Computed values

Cs2NiPdCoS4 (C2/m) | r2SCAN0 | theoretical bandgap: 3.22 eV
MoO<sub>3</sub> (P6<sub>3</sub>), (10-10) plane strained biaxially by -1.2% | r2SCAN meta-GGA | volume: 12.0 Å^3/atom; vs experimental value: unstrained MoO3 (Pnma): volume = 12.68 Å³/atom (293 K, diffraction)